DFT results

| Crystal | Symmetry | Case | experiment | Method | Remark | Calculated energy gap [eV] |
|---|---|---|---|---|---|---|
| CdIn2PbO6 | R-3 | - | - | mBJ | - | 1.71 |
| ScBiO3 | #9 | ε_biax = +1.5% in the (100) plane | - | HSE06 | - | 3.85 |
| Al3B2P3As2 | R3m | +1.5% biaxial strain in the (0001) plane | - | HSEsol | - | 1.23 |
| Hf2Ta3N4 | #164 | at the lattice parameters of Hf2Zr3N4 | - | OFR2 | - | 0.00 |
| LaPtGe | P63/mmc | - | LaPtGe (I41md): band gap = 0 eV (a metal, no gap) | HSE06 | - | 0.00 |
| SbPTeSe2 | Cm | on the lattice of SbAsTeSe2 | - | HSE06+D3(BJ) | - | 0.22 |
| YLiAu4 | #160 | at the lattice parameters of YPdAu4 | - | HSE06 | - | 0.00 |
| Al3P2As | #12 | at the lattice parameters of Ga3P2As | - | HSE06 | - | 0.90 |
| Mn2VO4 | #12 | at the lattice parameters of Zn2VO4 | - | HISS | doubtful | 2.77 |
| Sn5SSe3Te | #107 | at the lattice parameters of Pb5SSe3Te | - | HSE06 | - | 0.49 |
| CdTe | - | uniaxial [001] strain of +2% | unstrained CdTe (F-43m): band gap = 1.44 eV (298 K) | r2SCAN | - | 1.11 |
| K2BeGeTe4 | #82 | ε_biax = +2% in the (001) plane | - | rSCAN | - | 1.13 |